formula	symmetry	case	method	result	experiment
intermetallic MoCo2	Immm	(001) plane strained biaxially by +3%	PET-OMat-S (machine-learned potential)	mean atomic volume 12.6 Å³ per atom	-
Ba3MgO	Pm-3m	-	LDA	mean atomic volume 32.1 Å³ per atom	-
calcium palladium fluoride CaPdF6	Fm-3m	-	HSE06	mean atomic volume 17.9 Å³ per atom	CaPdF6 (R-3): volume = 14.18 Å³/atom (diffraction)
Al5As3Sb2	Imm2	+2% biaxial strain in the (001) plane	LDA	calculated energy band gap 0.76 eV	-